Simulation summary

K2Mg2SbP (space group Imma); GGA-PBEsol; aggregate shear-wave velocity V_S: 2.440 km s⁻¹; θ_D from the mean sound velocity: 264.3 K
2H-LiNbS2 (space group P63/mmc); PET-OMAD-S (machine-learned potential) (remark: without LO-TO splitting); highest phonon wavenumber at q = 0 (without LO–TO splitting): 400 1/cm
hexagonal TaWC₂ (space group P-6m2); GGA-PBE; density of electronic states g(E) within roughly 0.2 eV on either side of the Fermi level: 0.413 states/eV per atom
orthorhombic ordered Co₂Hf₀.₅Zr₀.₅Si₂ (space group Cmmm); PET-OMAD-S (machine-learned potential); cell volume per atom: 13.1 Å³/atom
rocksalt BN; PET-OMAD-S (machine-learned potential); cell volume per atom: 5.3 Å³/atom [expt.: BN (F-43m): volume 5.91 Å³/atom (diffraction)]
tetragonal Zr₃NbN₄ (space group P4/mmm); PW91; computed E_g: 0.00 eV
alpha-Hf; r²SCAN (remark: without LO-TO splitting); highest phonon wavenumber at q = 0 (without LO–TO splitting): 94 1/cm
ScAl2GaN4 (space group R-3m); GGA-PBEsol; stiffness matrix element C33: 549.0 GPa; stiffness matrix element C44: 147.4 GPa; ν_H: 0.213; polycrystalline P-wave velocity: 9.615 km s⁻¹; aggregate shear-wave velocity V_S: 5.804 km s⁻¹; θ_D from the mean sound velocity: 908.3 K
rock-salt MgS (space group Fm-3m); GGA-PBEsol (remark: without LO-TO splitting); highest phonon wavenumber at q = 0 (without LO–TO splitting): 245 1/cm [expt.: highest zone-centre phonon 240 cm⁻¹ (infrared spectroscopy)]
2H-SiC (space group P63mc), +1.6% biaxial strain in the (11-20) plane; PBE0; computed smallest valence-to-conduction band gap at the same k-point: 5.782 eV [expt.: unstrained SiC (cubic, F-43m): smallest direct gap 6.0 eV (300 K)]
trigonal YScGaN₃ (space group P3m1); GW (G0W0 from PBE); computed smallest valence-to-conduction band gap at the same k-point: 2.587 eV
Ti2AlC MAX phase (space group P63/mmc); GGA-PBE; cell volume per atom: 14.0 Å³/atom